DFT-PBE predicts that Ti5CN4 in I4/m has a formation energy per atom of -1.59 eV atom⁻¹.

MACE-MPA-0 (machine-learned potential) predicts that SnCuO2 in No. 99 (remark: doubtful: it includes the strain energy of another functional's geometry) has a formation energy per atom of -0.95 eV atom⁻¹.

PET-MAD-S 1.6 (machine-learned potential) gives auricupride (Cu3Au) a formation energy per atom of -0.03 eV atom⁻¹. Measurements on it find a formation enthalpy of -29 kJ/mol (320 K).

DFT (LDA) predicts that ordered In0.5Ga0.5Sb in No. 156 (remark: doubtful: it includes the strain energy of another functional's geometry) has a formation energy per atom of -0.10 eV atom⁻¹.

DFT-PBEsol predicts that anhydrite (CaSO4) has a formation energy per atom of -2.33 eV atom⁻¹. Measurements on it find a formation enthalpy of -342.4 kcal/mol, or -2.475 eV/atom (anhydrite, 298 K).

DFT-PBE gives AlGaInScN4 in No. 10 a formation energy per atom of -0.60 eV atom⁻¹.

DFT-PBEsol gives Zn5La in No. 191 a formation energy per atom of -0.31 eV atom⁻¹. Experimentally, it has a formation enthalpy of -188 kJ/mol (give or take 0.039, at 298 K, by solution calorimetry in tin).

PET-MAD-S 1.6 (machine-learned potential) gives Zn3SeTe2 in No. 156 a formation energy per atom of -0.66 eV atom⁻¹.

rev-vdW-DF2 gives Hf2SSeTe2 in No. 8 (remark: doubtful: it includes the strain energy of another functional's geometry) a formation energy per atom of -1.21 eV atom⁻¹.

DFT (r2SCAN) gives ordered In0.4Ga0.6As in No. 5 a formation energy per atom of -0.42 eV atom⁻¹.

DFT-PBE gives Zn4KAsO3 in No. 187 a formation energy per atom of -0.94 eV atom⁻¹.

PET-OMAD-S+D3(BJ) (machine-learned potential) predicts that ZrBr4 in P2/c has a formation energy per atom of -1.65 eV atom⁻¹. In the lab, ZrBr4 (Pa-3) shows a formation enthalpy of -760.7 kJ/mol (single crystal, 298.15 K, solution calorimetry).

RPBE gives Sn2GeSi in R3m (remark: doubtful: it includes the strain energy of another functional's geometry) a formation energy per atom of 0.12 eV atom⁻¹.

SCAN predicts that RuIr3Se8 in No. 148 (remark: doubtful: it includes the strain energy of another functional's geometry) has a formation energy per atom of -0.30 eV atom⁻¹.

revPBE gives ordered Si0.625Ge0.375 in No. 215 a formation energy per atom of 0.03 eV atom⁻¹.

r2SCAN+D3(BJ) gives a sheet of W2MoS5Se in Cm (1 layer) a formation energy per atom of -0.88 eV atom⁻¹.

DFT (LDA) predicts that Zr3CN2 in No. 164 (remark: doubtful: it includes the strain energy of another functional's geometry) has a formation energy per atom of -1.85 eV atom⁻¹.

DFT (r2SCAN) gives NbTiCN in No. 187 a formation energy per atom of -1.16 eV atom⁻¹.

DFT (LDA) predicts that ordered CdS0.5Se0.5 in No. 31 has a formation energy per atom of -0.60 eV atom⁻¹.

PET-OMat-S+D3(BJ) (machine-learned potential) predicts that ordered Cd0.2Zn0.8Se in No. 119 has a formation energy per atom of -0.63 eV atom⁻¹.

SevenNet-l3i5 (machine-learned potential) predicts that a sheet of MoPtS3Se in Pm (1 layer) (remark: doubtful: it includes the strain energy of another functional's geometry) has a formation energy per atom of -0.42 eV atom⁻¹.

DFT-PBEsol gives Ga4PAs2Sb in Pm a formation energy per atom of -0.24 eV atom⁻¹.

DFT-PBEsol gives Pb3SnSSe2Te in No. 47 a formation energy per atom of -0.46 eV atom⁻¹.

DFT-PBEsol gives Ba2GeSe2S2 in No. 11 a formation energy per atom of -1.43 eV atom⁻¹.

DFT (LDA) predicts that Y4As2Se3 in No. 187 has a formation energy per atom of -1.45 eV atom⁻¹.

PBE+D3(BJ) gives HfSTe in P3m1 a formation energy per atom of -1.24 eV atom⁻¹.

revPBE predicts that delta-TiN (remark: doubtful: it includes the strain energy of another functional's geometry) has a formation energy per atom of -1.52 eV atom⁻¹. Experiment gives TiN (Fm-3m) a formation enthalpy of -1.74 eV/atom (NaCl type, 298 K).

vdW-DF2 predicts that a sheet of tetradymite-type Bi2Te2Se in R-3m (1 layer) has a formation energy per atom of -0.26 eV atom⁻¹.

PET-OMat-S (machine-learned potential) predicts that K3P in No. 194 has a formation energy per atom of -0.23 eV atom⁻¹.

DFT-PBEsol predicts that W3ZrHf2N6 in No. 174 has a formation energy per atom of -1.26 eV atom⁻¹.

PET-MAD-S 1.6+D3(BJ) (machine-learned potential) predicts that a sheet of GaS in R3m (1 layer) has a formation energy per atom of -0.80 eV atom⁻¹.

MACE-MPA-0 (machine-learned potential) predicts that BaSrBi3Sb3 in P-4m2 has a formation energy per atom of -0.44 eV atom⁻¹.